Simulation summary

We ran r²SCAN on AgScPBr (R3m) and found that its volume is 23 Å³ per atom.
We ran GFN1-xTB (tight binding) on Ti$_3$V$_2$N$_5$ (Immm) ([100] axis strained uniaxially by -1.5%) and found that its volume is 8 Å³ per atom.
We ran PET-OMAD-S (machine-learned potential) on TlBiS$_2$ (R$\bar{3}$m) (at a pressure of 0.5 GPa) and found that its volume is 26 Å³ per atom. Experiment gives TlBiS2 (R-3m) at ambient pressure a volume of 26.59 Å³/atom (295 K, diffraction).
We ran PET-OMat-S+D3(BJ) (machine-learned potential) on Na$_2$Sb$_4$O$_{11}$ (R$\bar{3}$c) and found that its volume is 12 Å³ per atom.